First-principles data

Task: estimate the PBE result for zincblende boron monophosphide.
Answer: lattice constant a 4.548 Å
Experiment gives it a = 4.55 Å (diffraction).

Task: estimate the LDA result for Si substituting for As (SiAs) (site 2 of 4) in In6AlAs4Sb3 [Imm2, no. 44] (Si doping level: 12.5%).
Answer: lattice constant a 4.309 Å, lattice constant b 4.369 Å, lattice constant c 43.43 Å, mean distance from the doped site to its 4 nearest neighbours 2.557 Å and change in volume per atom -0.402 %

Task: estimate the PBE result for a sheet of GeCr2SiSe6.
Answer: lattice constant a 6.321 Å and height between the outermost atoms 3.254 Å

Q: What does PBE give for Ga substituting for Si (GaSi) in SiC (carborundum) [R-3m, no. 166] (Ga doping level: 3.85%)?
A: The lattice constant a is 3.100 Å, the lattice constant c is 16.09 Å, the mean distance from the doped site to its 3 nearest neighbours is 2.040 Å and the change in volume per atom is 0.555 %.

Q: What does PBE give for Co2NiSi6 [Immm, no. 71]?
A: The lattice constant a is 3.794 Å, the lattice constant b is 5.384 Å and the lattice constant c is 11.39 Å.

Q: What does PBEsol give for Li4SrSe2Br2 [P4/mmm, no. 123]?
A: The lattice constant a is 4.509 Å and the lattice constant c is 11.16 Å.

Q: What does PBEsol give for rocksalt manganese monoxide (remark: not the ground state)?
A: The lattice constant a is 4.339 Å, the density is 5.766 g/cm³, the mean distance to the nearest neighbour is 2.170 Å and the shortest distance between two atoms is 2.170 Å.
As measured, MnO (Fm-3m) has a = 4.434 Å (NaCl type, 298 K) and a density of 5.43 g/cm³ (293 K).

Q: What does LDA give for Li3FeF6 (lithium hexafluoroferrate(III)) [P-31m, no. 162]?
A: The lattice constant a is 4.747 Å and the lattice constant c is 4.756 Å.

Q: What does PBE give for Fe substituting for Ga (FeGa) in In2GaAlP4 [P3m1, no. 156] (1/4 substitution)?
A: The lattice constant a is 4.043 Å, the lattice constant c is 13.31 Å, the mean distance from the doped site to its 4 nearest neighbours is 2.391 Å and the change in volume per atom is -0.363 %.

Task: estimate the LDA result for t-hafnium dioxide (ε_biaxial = +2.25%, strain plane (001)).
Answer: lattice constant a 3.607 Å and lattice constant c 5.032 Å

Q: What does PBEsol give for NiS [Fm-3m]?
A: The lattice constant a is 4.655 Å, the density is 5.978 g/cm³, the mean distance to the nearest neighbour is 2.327 Å and the shortest distance between two atoms is 2.327 Å.
Experimentally, NiS (phase not stated) has a density of 5.5 g/cm³ (298 K, hexagonal).

Task: estimate the PBEsol result for a (001) slab of OsSe2 (osmium diselenide) (~9 Å thick).
Answer: lattice constant a 5.931 Å, lattice constant b 5.931 Å, mean distance to the nearest neighbour 2.392 Å and height between the outermost atoms 7.369 Å

Task: estimate the PBE result for As substituting for Si (AsSi) (site 1 of 3) in Sn4GeSi3 [Pmm2, no. 25] (As doping level: 8.33%).
Answer: lattice constant a 4.335 Å, lattice constant b 4.319 Å, lattice constant c 12.18 Å, mean distance from the doped site to its 4 nearest neighbours 2.660 Å and change in volume per atom 0.813 %

Q: What does PBE give for KAg2SbS4 [I-42m]?
A: The lattice constant a is 6.797 Å and the lattice constant c is 9.200 Å.
In the lab, it shows a = 6.886, c = 8.438 Å (crystal structure determination).

Task: estimate the PBEsol result for P substituting for Se (PSe) (6-fold site) in Bi2Se [P-3m1, no. 164] (1/12 substitution).
Answer: lattice constant a 4.171 Å, lattice constant c 23.66 Å, mean distance from the doped site to its 6 nearest neighbours 2.936 Å and change in volume per atom -1.305 %

Q: What does PBEsol give for Cu substituting for Ni in CoNiSi4 [R-3m] (1 in 4)?
A: The lattice constant a is 3.783 Å, the lattice constant c is 18.57 Å, the mean distance from the doped site to its 8 nearest neighbours is 2.382 Å and the change in volume per atom is 1.081 %.